First-principles data

[PBEsol] hafnia (HfO₂), two-dimensional structure: ionization potential = 7.96 eV
[PBEsol] GaScN₂ in R3̄m, -1% (0001) biaxial strain: average volume per atom = 10.1 Å3/atom
[SCAN] dysprosium tantalate (DyTaO₄) in P2/c (remark: not the ground state): magnetization M = 0.83 μ_B/atom
[mBJ] Ag3AsS3 in C2/c (remark: doubtful): hole effective mass (harmonic mean over directions) = 1.266 m_0
[EAM (force field)] AgCo₃ in Pmmm, +3% (001) biaxial strain: average volume per atom = 13.2 Å3/atom
[PBE] Zr₂CN in P4/mmm: lattice parameter along the a axis = 3.290 Å, c-axis length = 4.654 Å, ρ = 6.870 g/cm3, ⟨d_NN⟩ = 2.327 Å
[r2SCAN+D3(BJ)] CuO2 in Cmcm, at 10 GPa: lattice parameter along the a axis = 2.840 Å, length of lattice vector b = 9.283 Å, c-axis length = 3.894 Å, ρ = 6.182 g/cm3, ⟨d_NN⟩ = 1.899 Å, minimum first-shell coordination distance d_min of Cu = 1.890 Å
[PBE0@PBE] indium monosulfide (InS), two-dimensional structure: ionization potential = 7.28 eV
[PBE] SrBaO₂ in R3̄m, -4.5% (0001) biaxial strain: strain energy = 40.31 meV/atom, avg. in-plane stress (+ = tension) = -7.559 GPa
[PBE] ZnMg₂O₃ in P3̄m1: average volume per atom = 9.8 Å3/atom
[HSE06@PBE] HfS2 in P21/c: calculated smallest valence-to-conduction band gap at the same k-point = 2.125 eV
[WC] Sn₃Se₂Te in Immm: min. optical phonon freq. at Γ (imag. as negative) = -41.40 cm^-1
[revTPSS] PdPtTi₂Si₄ in Pm, P = 2.5 GPa: DOS within ~0.2 eV of E_F = 0.412 states/eV per atom
[PBEsol] In₃Ni₂ in P3̄m1, P = 3 GPa: relative change in volume ΔV/V_0 = -2.512 %
[PBE] NaLaTi2O6 in P4/mmm (remark: without LO-TO splitting): highest phonon wavenumber at q = 0 (without LO–TO splitting) = 749 cm^-1
[LDA] InScN₂ in P4/mmm, +2.4% strain applied along the [110] axis: average volume per atom = 11.9 Å3/atom
[rev-vdW-DF2] fluorite-type lanthanum dihydride: average volume per atom = 15.0 Å3/atom; vs observed: volume 15.09 Å³/atom (diffraction)
[PBEsol] L12 Ag3Au in Pm-3m: min. optical phonon freq. at Γ (imag. as negative) = 104.0 cm^-1
[LDA] MoWSe₄ in P6̄m2: average volume per atom = 19.4 Å3/atom
[SevenNet-l3i5 (machine-learned potential)] NbTaLi₂O₆ in R3̄, +3% (0001) biaxial strain: average volume per atom = 11.4 Å3/atom
[PBEsol] GaInSb₂ in P3m1 (remark: without LO-TO splitting): highest phonon wavenumber at q = 0 (without LO–TO splitting) = 205 cm^-1
[AM05] L10 NiPt in P4/mmm (remark: without LO-TO splitting): highest phonon wavenumber at q = 0 (without LO–TO splitting) = 261 cm^-1
[rVV10] V3S4Se2 in P-3m1, on the lattice of Sn3S4Se2: ⟨d_NN⟩ = 2.508 Å, V-site bond length averaged over the 6 nearest neighbours = 2.536 Å
[PBE] WTaSi₄ in Cmmm, -2.25% strain applied along the [001] axis: DOS within ~0.2 eV of E_F = 0.240 states/eV per atom
[r2SCAN] GaIn₂Te₂Se in Immm, -1.5% strain applied along the [010] axis: longest Ga bond length in the first coordination shell = 3.008 Å, average strain perpendicular to the loading direction = 0.353 %
[r2SCAN] BiAlSr₂O₆ in Fm3̄m: average volume per atom = 12.6 Å3/atom
[r2SCAN+D3(BJ)] Sn₃ZnO₄ in I4mm, -2% strain applied along the [001] axis: strain energy = 0.830 meV/atom, uniaxial stress (tension positive) = -0.822 GPa
[PBE] beta-FeB in Pnma, no spin: average volume per atom = 7.8 Å3/atom; vs observed: FeB (Pnma): volume 8.23 Å³/atom (300 K, diffraction)
[r2SCAN] rock-salt lead(II) sulfide, +0.8% strain applied along the [001] axis: ρ = 7.432 g/cm3, ⟨d_NN⟩ = 2.981 Å, minimum first-shell coordination distance d_min of Pb = 2.981 Å, longest Pb bond length in the first coordination shell = 3.008 Å, average strain perpendicular to the loading direction = -0.088 %; vs observed: unstrained PbS (cubic, Fm-3m): density 7.5973 g/cm³
[HSE06@PBE] HfGe₂SiO₈ in P2: calculated bandgap energy = 4.49 eV
[PBEsol] Al₂GaBAs₄ in Cm, +2.4% axial strain along [100] at fixed cross-section: calculated bandgap energy = 0.20 eV
[PBEsol] Pb₆SeTe₅ in P3̄m1, +2% strain applied along the [112̄0] axis (remark: doubtful): m_e* = 0.12 m_0